Calculations on Al<sub>4</sub>AsSb<sub>3</sub> (space group I-42m, No. 121) with DFT (PBEsol) yield a heat of formation of -0.18 eV atom⁻¹.
With PET-OMat-S (machine-learned potential), we obtain for AlPd<sub>2</sub>Ta (space group P4/mmm, No. 123) (-1% equibiaxial strain in (001)) an E(ε) − E(0) of 2.420 meV atom⁻¹ and a mean biaxial stress (tension positive) of -2.500 GPa.
With MACE-MPA-0 (machine-learned potential), we obtain for Sb<sub>2</sub>Te<sub>5</sub> (space group Fdd2, No. 43) (remark: without LO-TO splitting) a top zone-centre optical mode of 170 cm⁻¹.
Calculations on CaZrRhAl (space group F-43m) with PET-OMat-S (machine-learned potential) yield a K<sub>0</sub> of 98 GPa.
Calculations on Cd2Pb2SnS5 (space group R3m) with r2SCAN meta-GGA (remark: without LO-TO splitting) yield a top zone-centre optical mode of 254 cm⁻¹.
Calculations on B<sub>2</sub>Co<sub>3</sub>Sc (space group P6/mmm, No. 191) with MACE-MPA-0 (machine-learned potential) yield a volume per atom of 10.1 Å³/atom. In the lab, it shows a volume of 10.27 Å³/atom (diffraction).
Calculations on AgS<sub>2</sub>Y (space group C2, No. 5) with DFT (PBEsol) yield a shear sound speed (polycrystalline) of 2.312 km/s and a θ<sub>D</sub> from elastic constants of 279.2 K.
Calculations on Cl<sub>4</sub>In<sub>2</sub>NaTl (space group P2/m, No. 10) with DFT (PBEsol) yield a G<sub>VRH</sub> of 7.38 GPa, a Young's modulus E in the Hill approximation of 20.01 GPa, a Hill-averaged Poisson ratio of 0.355, a polycrystalline longitudinal sound velocity of 2.770 km/s and a shear sound speed (polycrystalline) of 1.315 km/s.